Computed values

α-Mg2SiO4 was studied in r²SCAN, where its volume equals 10.3 Å³ per atom. Experiment gives Mg2SiO4 (Pnma) a volume of 10.34 Å³/atom (diffraction).
Within HSE06+D3, Tl2CN2 in P-1, triclinic is found to have a volume of 19.8 Å³ per atom.
Within r²SCAN+rVV10, Lu2BaO4 in Pnma, orthorhombic is found to have a volume of 14.7 Å³ per atom.
Within r²SCAN, Sc2OTe2 in C2/m, monoclinic is found to have a volume of 24.3 Å³ per atom.
MoBiO4 in Pna21, orthorhombic was studied in r²SCAN, where its volume equals 13.5 Å³ per atom.
Within r²SCAN, OsScBa2O6 in Fm-3m, cubic is found to have a volume of 13.6 Å³ per atom.
Y2Hf2O7 in Ama2 (no spin) was studied in r²SCAN, where its volume equals 12.9 Å³ per atom.
Within r²SCAN+rVV10, GaZn2AgS4 in I-42m, tetragonal is found to have a volume of 20.2 Å³ per atom.
Within r²SCAN+rVV10, La4Ge3 in I-43d, cubic is found to have a volume of 29.2 Å³ per atom.
Within r²SCAN, SnMg2F6 in P-31m, trigonal is found to have a volume of 13.5 Å³ per atom.
Within r²SCAN, MnMgTe4 in P21/c, monoclinic is found to have a volume of 28.9 Å³ per atom.
Within r²SCAN+rVV10, TiPb3O5 in Pmmn, orthorhombic is found to have a volume of 16.0 Å³ per atom.
CuPt4Fe3 in P4/mmm, tetragonal was studied in r²SCAN, where its volume equals 13.8 Å³ per atom.
Within r²SCAN, NiSc3Ge2 in Pnma, orthorhombic is found to have a volume of 18.6 Å³ per atom.
Within r²SCAN, Al3Zr2C4 in P63/mmc, hexagonal is found to have a volume of 12.0 Å³ per atom.
Ba2Bi2O5 in P21/c was studied in r²SCAN+rVV10, where its volume equals 18.3 Å³ per atom.
AlMn5 in P-3m1, trigonal was studied in r²SCAN, where its volume equals 14.5 Å³ per atom.
Within r²SCAN+rVV10, dimorphite (As4S3) in Pnma, orthorhombic is found to have a volume of 26.1 Å³ per atom. When As4S3 (Pnma) is measured, the volume is 26.08 Å³/atom (diffraction).
Within r²SCAN, fluorite-type SrCl2 is found to have a volume of 28.5 Å³ per atom. Experiment gives it a volume of 28.30 Å³/atom (diffraction).
PbTe in P63/mmc, hexagonal was studied in r²SCAN+rVV10, where its volume equals 34.9 Å³ per atom. In the lab, PbTe (Fm-3m) shows a volume of 33.73 Å³/atom (diffraction).
Within r²SCAN, Li6O5PBr in F-43m, cubic is found to have a volume of 10.9 Å³ per atom.
NiNb in Cmcm, orthorhombic was studied in r²SCAN, where its volume equals 14.4 Å³ per atom.
CdSiS3 in Pc, monoclinic was studied in r²SCAN, where its volume equals 24.3 Å³ per atom.
Fe2Si3 in P-3m1, trigonal was studied in r²SCAN, where its volume equals 11.6 Å³ per atom.
NiAs-type BaO in P63/mmc, hexagonal was studied in r²SCAN+rVV10, where its volume equals 20.2 Å³ per atom.
Within r²SCAN+rVV10, HoNaCl4 in P-1, triclinic is found to have a volume of 24.1 Å³ per atom.
Within r²SCAN+rVV10, MoHfSb4 in Cm, monoclinic is found to have a volume of 22.9 Å³ per atom.
Within r²SCAN, NbRh5 in Cmmm is found to have a volume of 14.3 Å³ per atom.
orthorhombic BaSi2 in Pnma was studied in r²SCAN, where its volume equals 29.4 Å³ per atom. As measured, BaSi2 (Pnma) has a volume of 29.03 Å³/atom (diffraction).
Within r²SCAN, Ag2CdSiTe3Se in Cm is found to have a volume of 30.0 Å³ per atom.
Co16Zr6Si7 in Fm-3m, cubic was studied in r²SCAN, where its volume equals 12.7 Å³ per atom.
Within r²SCAN+U, MnNa2O3 in C2/m, monoclinic is found to have a volume of 10.3 Å³ per atom.